Tl3AsS3 (R3m): calculated and measured properties

Highest zone-center phonon (calculated without LO-TO splitting)
- lab: 357 cm⁻¹ (powder, 77 K, infrared absorption)
- calculated, r2SCAN+rVV10: 355 cm⁻¹
- calculated, GGA-PBEsol: 342.9 cm⁻¹

Volume
- lab: 26.41 Å³/atom (diffraction)
- calculated, PET-OMat-S (machine-learned potential): 29.22 Å³/atom
- calculated, DFT-LDA: 24.21 Å³/atom
- calculated, GGA-PBEsol: 25.67 Å³/atom
- calculated, MACE-MPA-0 (machine-learned potential): 28.73 Å³/atom
- calculated, r2SCAN+rVV10: 26.4 Å³/atom
- calculated, GGA-PBE: 29.13 Å³/atom
- calculated, vdW-DF-cx: 26.04 Å³/atom
- calculated, the RPA on the volume (on PBEsol's orbitals): 26.61 Å³/atom
- calculated, PET-OMAD-S (machine-learned potential): 25.52 Å³/atom
- calculated, LAK: 30.2 Å³/atom

Density
- lab: 7.18 g/cm³ (ellisite, calculated from X-ray cell)
- lab: 7.04 g/cm³ (ellisite, X-ray density, X-ray diffraction)
- lab: 7.1 g/cm³ (ellisite, synthetic)
- calculated, r2SCAN+rVV10: 7.05 g/cm³
- calculated, GGA-PBEsol: 7.248 g/cm³